Simulation summary

crystal & space group & system & functional & remark & result & experiment \\
\hline
Yb2O2Se & P-3m1 & - & DFT-PBEsol & doubtful & c lattice constant 6.865 Å & a = 3.761, c = 6.697 Å (diffraction) \\
AsGa4PSb2 & I-4, tetragonal & +0.5% [100] uniaxial strain & DFT-HSE06 & without LO-TO splitting & maximum zone-center phonon frequency (no LO-TO splitting) 344 cm^-1 & - \\
LiTlS & P3m1 & - & SCAN+rVV10 & - & cell volume per atom 23.1 Å3/atom & - \\
AuAlTe2 & I-42d & - & MACE-MPA-0 (machine-learned potential) & without LO-TO splitting & maximum zone-center phonon frequency (no LO-TO splitting) 281 cm^-1 & - \\